Task: estimate the hybrid DFT (HSE06) result for Cd3PbSe4 [R3m].
Answer: calculated smallest direct gap 1.867 eV

Task: estimate the hybrid DFT (HSE06) result for ordered K0.5Li0.5CuBr2 [I222] (+0.5% uniaxial strain along [010]).
Answer: calculated smallest direct gap 4.302 eV

Q: What does mBJ give for InGa2Sb2As [Imm2]?
A: The calculated smallest direct gap is 0.693 eV.

Q: What does DD-RSH-CAM give for Li2HgSiSSe3 [Cm]?
A: The calculated smallest direct gap is 2.877 eV.

Task: estimate the DFT (r2SCAN) result for ScGaAlN3 [I4mm].
Answer: calculated smallest direct gap 1.248 eV

Q: What does DFT (PBEsol) give for Bi4S5Te [C2/m]?
A: The calculated smallest direct gap is 0.687 eV.

Q: What does DD-RSH-CAM+SOC give for Ga4Al4TeSe7 [P3m1] (+2% uniaxial strain along [11-20], other dimensions held)?
A: The calculated smallest direct gap is 1.837 eV.

Q: What does HISS give for AgAuSe2 [C2/m] (on the lattice of AgAuS2) (remark: doubtful)?
A: The calculated smallest direct gap is 1.762 eV.

Task: estimate the HSEsol result for 27R-SiC (-0.8% biaxial strain in the (0001) plane).
Answer: calculated smallest direct gap 4.163 eV
Experimentally, unstrained SiC (3C, F-43m) has a smallest direct gap of 6.0 eV (298 K).

Task: estimate the DSH result for ScGaN2 [Pmc21].
Answer: calculated smallest direct gap 4.002 eV

Q: What does GLLB-SC give for Ba2SeF2 [I4/mmm]?
A: The calculated smallest direct gap is 5.561 eV.

Task: estimate the evGW@r2SCAN result for ordered Sr0.5Ca0.5F2 [Cmmm].
Answer: calculated smallest direct gap 11.55 eV

Q: What does DD-r2SCANH give for K3RbGe2As4 [Cm] (-1% uniaxial strain along [100])?
A: The calculated smallest direct gap is 2.154 eV.

Task: estimate the CAM-B3LYP result for Cs2SrZnBr6 [Fm-3m].
Answer: calculated smallest direct gap 6.922 eV

Q: What does hybrid DFT (HSE06) give for InB3AsBi3 [Amm2]?
A: The calculated smallest direct gap is 0.327 eV.

Task: estimate the DD-r2SCANH result for ordered MoSe1.25S0.25Te0.5 [P1].
Answer: calculated smallest direct gap 1.591 eV

Task: estimate the HISS result for stannite Cu2ZnGeSe4 [I-42m] (+2% biaxial strain in the (001) plane).
Answer: calculated smallest direct gap 1.333 eV, E_strained − E_unstrained 4.654 meV per atom and average in-plane stress (tensile positive) 1.687 GPa
When unstrained Cu2ZnGeSe4 (I-4) is measured, the band gap is 1.38 eV (powder, diffuse reflectance).

Q: What does DFT (LDA) give for ordered MgS0.8Te0.2 [I-4m2]?
A: The calculated smallest direct gap is 1.776 eV.

Q: What does HSE12 give for ordered Sc0.2Ga0.4Al0.4N [R3m] (-0.5% biaxial strain in the (0001) plane)?
A: The calculated smallest direct gap is 4.270 eV, the E_strained − E_unstrained is 0.794 meV per atom and the average in-plane stress (tensile positive) is -2.229 GPa.

Q: What does mBJ give for scheelite-type ScVO4 [I41/a]?
A: The calculated smallest direct gap is 3.151 eV.
Experiment gives ScVO4 (I41/amd) an optical gap of 3.49 eV (77 K, lowest band of the luminescence excitation spectrum).

Task: estimate the LDA (VWN) result for Ga2Te5 [I4/m].
Answer: calculated smallest direct gap 0.986 eV
Measurements on Ga2Te5 (I4/m) find a smallest direct gap of 1.36 eV (film, optical absorption corrected for scattering).

Q: What does DD-r2SCANH give for Cs2ZnTiTe4 [I-42m]?
A: The calculated smallest direct gap is 2.659 eV.

Task: estimate the hybrid DFT (HSE06) result for ScLiS2 [R3m].
Answer: calculated smallest direct gap 3.617 eV

Q: What does DFT (r2SCAN) give for RbLi2As [R-3m] (on the lattice of RbLi2Sb)?
A: The calculated smallest direct gap is 0.847 eV.